Calculated properties

| formula | symmetry | measured | method | remark | ΔHf [eV atom⁻¹] |
|---|---|---|---|---|---|
| In5GaN3PAs2 | Cm | - | r²SCAN | - | -0.10 |
| C2 Cr4 La3 Lu1 Si4 | Amm2 | - | r²SCAN | - | -0.40 |
| Br5 Ce2 | P21/m | - | r²SCAN | - | -2.27 |
| Al1 Ga1 Se1 Te3 Zn1 | P1 | - | HSE06 | - | -0.62 |
| N1 Ti1 V1 | P3m1 | - | optB86b-vdW | doubtful: it includes the strain energy of another functional's geometry | -1.26 |
| Br6 Pb6 S2 Se1 | C2/m | - | MACE-MPA-0 (machine-learned potential) | doubtful: it includes the strain energy of another functional's geometry | -0.85 |
| Cu4 Ir3 Pt1 | C2/m | - | HSE06 | - | 0.19 |
| Hf2 Si1 Zn1 | P21/m | - | HSE06 | doubtful: it includes the strain energy of another functional's geometry | -0.57 |
| Hf1 In1 Ir2 | I4/mmm | - | PBEsol | - | -0.64 |
| Nb2PdAl3 | P63/mmc | - | r²SCAN | - | -0.65 |
| Co1 Ti1 | Pnma | Co1 Ti1 (Pm-3m): formation enthalpy = -82.6 kJ/mol (298 K, direct synthesis calorimetry) | r2SCAN+rVV10 | - | -0.25 |
| Cd1 Mg1 Te2 | Cm | - | BLYP | doubtful: it includes the strain energy of another functional's geometry | -0.78 |
| C4 Hf4 N1 Zr4 | C2/m | - | r2SCAN+SOC | doubtful: it includes the strain energy of another functional's geometry | -1.05 |
| Ag3 Au1 Pd4 Zn2 | Amm2 | - | PBEsol | - | -0.30 |
| Ga4 Sb2 Sn1 Te1 | Fmm2 | - | r²SCAN | - | -0.19 |
| Ir3 Ru1 S8 | R-3 | - | MACE-MPA-0 (machine-learned potential) | - | -0.41 |
| Ca1 Mg3 Sr2 | P4/mmm | - | r2SCAN+rVV10 | - | -0.06 |
| Co15 Mo3 Nb2 Pt3 Ta1 | P1 | - | PBEsol | - | -0.22 |
| As3 P2 Sb1 Sc1 Y5 | Cm | - | PET-OMat-S (machine-learned potential) | - | -1.45 |
| Nb1 W1 | Amm2 | - | rev-vdW-DF2 | doubtful: it includes the strain energy of another functional's geometry | -0.03 |
| Mg1 Rh1 Si2 | Cmcm | - | r2SCAN+D3(BJ)-ATM | - | -0.54 |
| Pd2Cu2InSn | I4mm | - | vdW-DF2 | doubtful: it includes the strain energy of another functional's geometry | -0.02 |
| Ca2 O6 Si1 Sn1 | C2/m | - | PBEsol | - | -2.55 |
| Co3 Pt1 Sn2 U4 | Amm2 | - | SevenNet-0 (machine-learned potential) | - | -0.33 |
| In2 Se1 Te1 | P63mc | - | LDA | doubtful: it includes the strain energy of another functional's geometry | -0.34 |
| Au5 Ca4 In1 | P4/mmm | - | r2SCAN+SOC | doubtful: it includes the strain energy of another functional's geometry | -0.72 |
| Mo3 Nb2 W1 | Cmmm | - | r2SCAN+SOC | - | -0.11 |
| In5Sn3 | P4/mmm | - | r²SCAN | - | 0.09 |
| TiHfZrTaSe8 | P2/m | - | vdW-DF2 | - | -1.13 |
| Al2 Co1 Cu1 Ru2 | P4/mmm | - | HSE06 | doubtful: it includes the strain energy of another functional's geometry | -0.20 |
| Au1 Ga1 Se2 | I-42m | - | WC | doubtful: it includes the strain energy of another functional's geometry | -0.24 |
| Pd3 Se2 Te2 | Cm | - | SevenNet-0 (machine-learned potential) | - | -0.35 |